{"compound": "cadmium tin phosphide (101)/silver gallium selenide (101) junction", "method": "HSE", "remark": "this method missed its lab check", "VBO (CdSnP₂ relative to AgGaSe₂) [eV]": 0.15, "CBO (CdSnP₂ relative to AgGaSe₂) [eV]": -0.05}
{"compound": "Cs6Br3Cl2", "space_group": "C2/m", "method": "r²SCAN+rVV10", "effective mass m_n* for electrons 2° away from the a axis [m_0]": 1.1, "electron effective mass at 2° from c* [m_0]": 1.9, "b-axis electron effective mass [m_0]": 2.5}
{"compound": "Mg0.625Cu0.375O", "space_group": "Fm-3m", "system": "random alloy", "method": "r²SCAN", "remark": "The cell didn't keep the structure that is given, since it was strained by 6%, so its values are those of a distorted form", "alloy formation energy relative to the end members [meV per atom]": 2.4, "solid-solution interaction parameter W [eV per shared site]": 0.021, "net spin magnetic moment per atom [μB/atom]": 0.00, "volume expansion relative to Vegard's rule [%]": 2.4}
{"compound": "barium tetragermanate (BaGe₄O₉)", "space_group": "P321, no. 150", "system": "Geᵢ center, at the chemical potential limit most favorable to the defect", "method": "r²SCAN with HSE06 band edges", "remark": "The perfect crystal gains by a distortion that a defect or a carrier set off in another calculation, so it is probably unstable at 0 K, and these numbers are for the undistorted form", "defect formation energy with E_F halfway between the VBM and CBM [eV]": 1.07}
{"compound": "CsTlSe₄", "space_group": "Cm, no. 8", "method": "r²SCAN+rVV10 shifted to the HSE06 gap", "refractive index extrapolated to infinite wavelength": 5.05, "refractive index at 589 nm": 2.83}
{"compound": "strontium hexafluorozirconate (SrZrF₆)", "space_group": "Cmme, no. 67", "system": "Ta_Zr center, at the chemical potential limit most favorable to the defect", "method": "r²SCAN with HSE06 band edges", "formation energy at the VBM for charge state +1 [eV]": -5.69, "formation energy at the VBM for charge state 0 [eV]": 1.09, "formation energy at the VBM for charge state -1 [eV]": 9.15}
{"compound": "mixed-valence perovskite CsAuBr₃", "system": "lattice parameters and atomic positions from r2SCAN+rVV10", "experiment": "band gap 1.6 eV (optical measurement)", "method": "G0W0@r²SCAN, plus r²SCAN's shift by spin-orbit coupling", "calculated E_g [eV]": 0.89}
{"compound": "MgO", "space_group": "P63/mmc", "system": "holes", "method": "HSE06 + SOC", "Seebeck coefficient at 900 K and a carrier concentration of 1e+18 cm⁻³ [μV K⁻¹]": 832, "Seebeck coefficient at 900 K and a carrier concentration of 1e+19 cm⁻³ [μV K⁻¹]": 633, "Seebeck coefficient at 900 K and a carrier concentration of 1e+20 cm⁻³ [μV K⁻¹]": 436, "Seebeck coefficient at 900 K and a carrier concentration of 1e+21 cm⁻³ [μV K⁻¹]": 245}
{"compound": "K₂Cu₃RhF₁₂", "space_group": "C2, no. 5", "method": "r²SCAN shifted to the HSE06 gap", "direct absorption coefficient at 589 nm [per μm]": 31}
{"compound": "Ag2CdZn3Ga2S8", "space_group": "P1", "method": "r²SCAN", "rms displacement u_rms of Ag along [100] at T = 298 K [Å]": 0.141, "rms vibrational amplitude of Ag in the b direction at 298 K [Å]": 0.155, "rms thermal displacement of Ag atoms parallel to c at 298 K [Å]": 0.153, "rms displacement u_rms of Cd along [100] at T = 298 K [Å]": 0.126, "rms vibrational amplitude of Cd in the b direction at 298 K [Å]": 0.127, "rms thermal displacement of Cd atoms parallel to c at 298 K [Å]": 0.120}
{"compound": "Hf₁₈.₁₈N₁₈.₁₈O₄₅.₄₅Si₁₈.₁₈ glass", "system": "Va_N center", "method": "HSE", "remark": "this method missed its lab check in oxides; a learned potential made the glass", "std. dev. over sites, vertical level vs. VBM, +3 → +2 [eV]": 0.15, "std. dev. over sites, vertical level vs. VBM, +2 → +3 [eV]": 0.48, "std. dev. over sites, vertical level vs. VBM, +2 → +1 [eV]": 0.28, "std. dev. over sites, vertical level vs. VBM, +1 → +2 [eV]": 0.75}
{"compound": "K₂TlNi₃F₁₂", "space_group": "R3̄m, no. 166", "method": "r²SCAN+U", "asymmetry parameter η of the Ni EFG tensor": 0.29}
{"compound": "C₁₂H₃₂Au₂Cl₈N₂O₆", "space_group": "P1̄, no. 2", "method": "r²SCAN+rVV10", "EFG V_zz (Au) [×10²¹ V/m²]": 1.01, "asymmetry parameter η of the Au EFG tensor": 0.55}
{"compound": "La₆PdAu", "space_group": "I4/mmm, no. 139", "method": "r²SCAN", "EFG V_zz (Au) [×10²¹ V/m²]": -4.66, "asymmetry parameter η of the Au EFG tensor": 0.00}
{"compound": "K₃Zn₂F₇", "space_group": "I4/mmm, no. 139", "system": "Znᵢ center, at the chemical potential limit most favorable to the defect", "method": "r²SCAN with HSE06 band edges", "remark": "further charges may be stable", "defect formation energy with E_F halfway between the VBM and CBM [eV]": 1.36}
{"compound": "SiGe(110)/aluminum phosphide (110) junction", "method": "r²SCAN+rVV10 with HSE06 band edges", "remark": "not checked against measurements", "CBO (SiGe relative to AlP) [eV]": 0.35}
{"compound": "YAu₂Sb", "space_group": "I4/mmm, no. 139", "system": "recoil-free γ-ray resonance absorption by gold-197", "method": "r²SCAN", "Au quadrupole splitting [mm/s]": 0.04}
{"compound": "In₀.₀₆₂₅Ga₀.₉₃₇₅P₀.₃₇₅Sb₀.₆₂₅/indium phosphide heterojunction (substrate: InP(001))", "method": "HSE06 + SOC", "remark": "the electron barrier from the first layer into the second and hole barrier from the first layer into the second missed their lab checks", "CBO (InP relative to In₀.₀₆₂₅Ga₀.₉₃₇₅P₀.₃₇₅Sb₀.₆₂₅) [eV]": -0.389}
{"compound": "CuAg₅Au₂", "space_group": "Pbam, no. 55", "method": "r²SCAN", "absolute value of the nuclear quadrupole coupling constant of gold [MHz]": 74.2, "highest pure quadrupole resonance frequency of gold [MHz]": 37.6}
{"compound": "MnCoC", "space_group": "P21/c", "method": "r²SCAN + SOC", "Mn orbital magnetic moment (spin quantization axis along b) [μB]": 0.014, "Co orbital magnetic moment (spin quantization axis along b) [μB]": 0.036, "orbital moment μ_L of Mn for spins parallel to [1 0 0.29] [μB]": 0.021, "orbital moment μ_L of Co for spins parallel to [1 0 0.29] [μB]": 0.039}
{"compound": "Sr₆NiAu₂", "space_group": "R3̄, no. 148", "method": "r²SCAN", "EFG V_zz (Au) [×10²¹ V/m²]": -2.39, "asymmetry parameter η of the Au EFG tensor": 0.00, "absolute value of the nuclear quadrupole coupling constant of gold [MHz]": 31.6, "highest pure quadrupole resonance frequency of gold [MHz]": 15.8}
{"compound": "Y₂NiIr₂", "space_group": "C2/c, no. 15", "method": "r²SCAN", "EFG V_zz (Ir) [×10²¹ V/m²]": -32.7, "asymmetry parameter η of the Ir EFG tensor": 0.61, "absolute value of the nuclear quadrupole coupling constant of iridium [MHz]": 646, "highest pure quadrupole resonance frequency of iridium [MHz]": 342}
{"compound": "CeVBr6", "space_group": "C2/m", "method": "r²SCAN+U+rVV10 shifted to the HSE06 gap", "refractive index at 589 nm": 1.66}
{"compound": "Ag₂BeGeSe₄", "space_group": "I4̄, no. 82", "method": "r²SCAN", "rms thermal displacement of Ag atoms parallel to c at 298 K [Å]": 0.177, "r.m.s. amplitude of thermal vibration of Ag transverse to the c-axis at T = 298 K [Å]": 0.168, "rms thermal displacement of Be atoms parallel to c at 298 K [Å]": 0.117, "r.m.s. amplitude of thermal vibration of Be transverse to the c-axis at T = 298 K [Å]": 0.118, "rms thermal displacement of Ge atoms parallel to c at 298 K [Å]": 0.099, "r.m.s. amplitude of thermal vibration of Ge transverse to the c-axis at T = 298 K [Å]": 0.100}
{"compound": "orthorhombic silicon diphosphide", "space_group": "Pbam, no. 55", "method": "r²SCAN + SOC", "intrinsic a-axis conductivity normalised by the relaxation time τ at 600 K [×10¹⁸ per Ω m s]": 5.9e-06, "ratio of b-axis electrical conductivity to relaxation time at 600 K without doping [×10¹⁸ per Ω m s]": 5.5e-06, "conductivity-to-relaxation-time ratio (undoped, c direction, 600 K) [×10¹⁸ per Ω m s]": 3.3e-05}
{"compound": "Hg₀.₀₆₂₅Mg₀.₉₃₇₅S₀.₁₈₇₅Te₀.₈₁₂₅/HgₓZn₁₋ₓTe (x = 0.5) heterojunction (substrate: Hg₀.₅Zn₀.₅Te(001))", "method": "HSE06 + SOC", "remark": "the hole barrier from the first layer into the second missed its lab check", "VBO (Hg₀.₀₆₂₅Mg₀.₉₃₇₅S₀.₁₈₇₅Te₀.₈₁₂₅ relative to Hg₀.₅Zn₀.₅Te) [eV]": -0.848}
{"compound": "YFe₂AsN", "space_group": "Cmcm, no. 63", "method": "r²SCAN + SOC", "Fe orbital magnetic moment (spin quantization axis along b) [μB]": 0.060, "orbital contribution to the Fe magnetic moment with spins oriented along the a axis [μB]": 0.057}
{"compound": "Ba₃Fe₂O₅Te", "space_group": "P4/mmm, no. 123", "method": "r²SCAN + SOC", "magnetocrystalline anisotropy K [MJ/m³]": -0.36, "anisotropy energy E_ani [meV per magnetic atom]": -0.22}
{"compound": "YCo₂In", "space_group": "Pmma, no. 51", "method": "r²SCAN", "remark": "has imaginary modes", "most imaginary phonon frequency [cm-1]": -78, "frequency of the highest phonon mode [cm-1]": 273}
{"compound": "tellurium dioxide (101)/ThNiSn(100) junction", "method": "r²SCAN+rVV10 with HSE06 band edges", "VBO (TeO₂ relative to ThNiSn) [eV]": -2.80, "CBO (TeO₂ relative to ThNiSn) [eV]": 1.09}
{"compound": "Sr₂CaIrO₆", "space_group": "I4/m, no. 87", "method": "r²SCAN + SOC", "orbital moment of Ir for c-axis magnetisation [μB]": -0.024, "orbital contribution to the Ir magnetic moment with spins oriented along the a axis [μB]": -0.023}
{"compound": "bismuth tellurochloride/tin disulfide van der Waals heterostructure", "method": "r²SCAN+rVV10 with HSE06 band edges", "CBO (BiTeCl relative to SnS₂) [eV]": -0.929}